First-principles data

Pb2CoTeO6 [R-3], [0001] axis strained uniaxially by +3.6% / DFT (PBEsol) / largest spin moment on one atom: 2.540 μB / energy relative to the unstrained cell: 8.147 meV/atom / uniaxial stress, positive in tension: 5.829 GPa [experimental value: unstrained Pb2CoTeO6 (monoclinic ordered double perovskite, P21/c): ordered moment 2.43 μB (for Co, 5 K, neutron powder diffraction)]
ordered IrAl0.5Ga0.5 [Fm-3m] / HSE06 hybrid DFT / density of states within about 0.2 eV of the Fermi level: 0.165 states/eV per atom / mean Fermi velocity: 6.302 10⁵ m/s
Ag7Zr6F31 [R-3], [11-20] axis strained uniaxially by -0.5% / evGW0@r2SCAN / calculated band gap: 6.27 eV
Sc2Mn4SiGeC2 [Amm2] / DFT (PBEsol) / formation energy: -0.48 eV/atom
Ca5Ga4Ge [P4/mmm] / DFT (PBEsol) / density of states within about 0.2 eV of the Fermi level: 0.455 states/eV per atom
Zr3S2Se4 [P3m1] / HSE06+D3(BJ) / calculated band gap: 1.02 eV
Fe7AlN2 [P4/mmm], on the lattice of Fe7InN2 / SCAN / magnetic moment: 1.75 μB/atom
MnRhPtNi [Pmmm] / SevenNet-0 (machine-learned potential) / bulk modulus: 148 GPa
GdCoIn5 [P4/mmm] / DFT (PBEsol) / density of states within about 0.2 eV of the Fermi level: 0.439 states/eV per atom / spin polarisation near the Fermi level: -26.29 % / shear modulus (Hill average): 42.22 GPa / Young's modulus (Hill average): 107.1 GPa / elastic constant C11: 137.1 GPa / elastic constant C12: 43.42 GPa
sodium bismuth sulfide [Pmmn] / PET-MAD-S 1.6+D3(BJ) (machine-learned potential) / energy relative to the I41/amd order: -6.199 meV/atom
SiSn [P-3m1] / GW (G₀W₀@r2SCAN) (remark: doubtful) / calculated smallest direct gap: 0.827 eV
RuN2 [Pnnm] / RPA@r2SCAN / formation energy: 0.46 eV/atom